LaP2 (Cc): calculated and measured properties

Volume
- calculated, r2SCAN: 23.27 Å³/atom
- calculated, r2SCANh: 23.2 Å³/atom
- measured: 22.77 Å³/atom (diffraction)

Density
- calculated, r2SCAN: 4.78 g/cm³
- calculated, r2SCANh: 4.79 g/cm³
- measured: 4.86 g/cm³ (high-temperature LaAs2 type, single crystal)